Computed values

| Crystal | Symmetry | Case | Functional | Remark | Result |
|---|---|---|---|---|---|
| Sc6Al2N(311) surface | Fm-3m | - | r2SCAN | - | surface energy σ 1.55 J/m2 |
| Ca2PtAsTe | P6_3/mmc | - | r2SCAN | - | net magnetic moment μ 0.00 μB/atom |
| Ca3Sc3AlSi2 | Fmmm | - | r2SCAN | - | incompressibility 48 GPa |
| ordered Ba0.5Ca0.5Sn(001) surface | Pmmn | - | r2SCAN | - | E_vac − EF 1.60 eV |
| CaMg2F6 | P-31m | - | HSE06 | - | calculated Eg 9.61 eV |
| MnFeSi2N4 | Pc | - | r2SCAN | - | incompressibility 199 GPa |
| BiGeTe3 | R-3 | - | QSGW | - | lowest direct quasiparticle bandgap at the QSGW level 1.07 eV |
| RbLaSiO4(210) surface | Pnma | - | r2SCAN | - | surface energy σ 0.68 J/m2 |
| Al3SbTe3 | P6_3mc | - | r²SCAN+rVV10 | - | cell volume per atom 31.0 A^3/atom |
| ScNb2Al3(151) surface | Cmmm | - | r2SCAN | - | surface energy σ 1.76 J/m2 |
| La11Cr4HfN20 | P4 | - | r2SCAN | - | cell volume per atom 14.9 A^3/atom |
| Y4Bi4AuRhSn6O28 | P2 | - | r²SCANh | - | cell volume per atom 13.0 A^3/atom |
| rocksaline MgMoN2 | - | - | r²SCAN+rVV10 | - | mass density 6.42 g/cm³; ΔE vs. competing phases -239 meV per atom; cohesive energy per atom 5.48 eV/atom |
| La3As2Se | Immm | - | r2SCAN | - | cell volume per atom 29.3 A^3/atom |
| Na2Hf2Ti2O9 | P-3c1 | - | r2SCAN | - | formation energy per atom -3.24 eV/atom |
| KGd3O2NI3 | Fmmm | - | an estimate of Ce³⁺'s light (PBEsol ΔSCF and a learned potential's force constants, scaled to measurement) | - | predicted energy of the 5d–4f luminescence of Ce³⁺ 2.14 eV |
| thallium indium selenide(10-11) surface | R-3m | - | r²SCAN+rVV10 | - | surface energy σ 0.45 J/m2 |
| Gd3HfO5N | Cmc2_1 | - | r2SCAN | - | formation energy per atom -3.34 eV/atom |
| Sr3Rh2 | R-3 | - | r2SCAN | - | mass density 5.29 g/cm³; ΔE vs. competing phases 61 meV per atom; cohesive energy per atom 3.41 eV/atom; electronic density of states at the Fermi level N(EF) 0.58 per eV per atom |
| Li5AlHF7 | P2_13 | - | r2SCAN | - | net magnetic moment μ 0.00 μB/atom |
| ordered Sn0.75Ge0.25S2 | R-3m | - | r²SCAN+rVV10 | - | mass density 4.21 g/cm³; ΔE vs. competing phases 49 meV per atom; cohesive energy per atom 3.70 eV/atom |
| Mn6In2B | P-3m1 | - | r2SCAN | - | largest local moment 3.20 μB; magnetization 0.00 T; magnitude of the spin polarisation of the Fermi-level density of states 0.00 %; E(lowest non-FM order) − E(FM) -56 meV per magnetic atom |
| CaHgSn2(SO4)6 | R3 | - | r²SCANh | - | formation energy per atom -1.57 eV/atom |
| LiMg2AsI2 | P-3m1 | - | r²SCAN+rVV10 | - | net magnetic moment μ 0.00 μB/atom |
| Sc2Hf14Ga5C10Br | P6_3/mmc | - | r2SCAN | - | net magnetic moment μ 0.00 μB/atom |
| GaIrO3 | R-3 | - | r2SCAN | - | mass density 9.87 g/cm³; ΔE vs. competing phases 244 meV per atom; cohesive energy per atom 4.92 eV/atom |
| SrMg2Se3(10-13) surface | P-3m1 | - | r²SCAN+rVV10 | - | surface energy σ 0.58 J/m2 |
| C4H4O4N4 | Pna2_1 | - | r²SCAN+rVV10 | - | net magnetic moment μ 0.00 μB/atom |
| Cd2Zn2PSe2Br | Pc | - | r²SCAN+rVV10 | - | shear modulus 17 GPa; Young's modulus E 46 GPa |
| YGe | Cmcm | - | r2SCAN | - | incompressibility 82 GPa |
| HgSb2O6 | P-31m | - | HSEsol | - | calculated Eg (direct) 3.07 eV; calculated energy gap including spin-orbit interaction 2.15 eV; mass density 7.72 g/cm³; ΔE vs. competing phases -17 meV per atom |
| Cs2BaO2 | R-3m | ion: O, by: vacancy, directions: 1 | a search for hops corrected in HSE06 (with a learned potential, which alone relaxed some or all structures) | here with no correction for the supercell's size | activation energy for oxygen migration by the vacancy mechanism along the most favourable path, calculated with HSE06 0.46 eV |